Simulation summary

Ba₂B₆O₁₃H₄ (P2₁) by vdW-DF-cx -> ΔHf -2.35 eV per atom
Al₂CuO₄ (Fd3̄m) by RPBE -> ΔHf -2.06 eV per atom; vs measured: formation enthalpy = -1824 kJ/mol (powder, DSC of the reaction with CO)
PbAlO(BO3) (Pnma) by PBE -> cell volume per atom 12.1 Å^3/atom; vs measured: volume = 11.33 Å³/atom (diffraction)
InCsCl₃ (I4/m) by BLYP -> ΔHf -1.55 eV per atom